First-principles data

HSE06 hybrid DFT run on SnY [Cmcm] (remark: without LO-TO splitting) finished: top zone-centre optical mode = 180 cm⁻¹
r2SCAN meta-GGA run on 3R-GaAgO2, under +1.5% shear between [11-20] and [0001] (remark: without LO-TO splitting) finished: top zone-centre optical mode = 670 cm⁻¹ [expt.: unstrained GaAgO2 (3-layer polytype, R-3m): highest zone-centre phonon = 674 cm⁻¹ (powder, Raman)]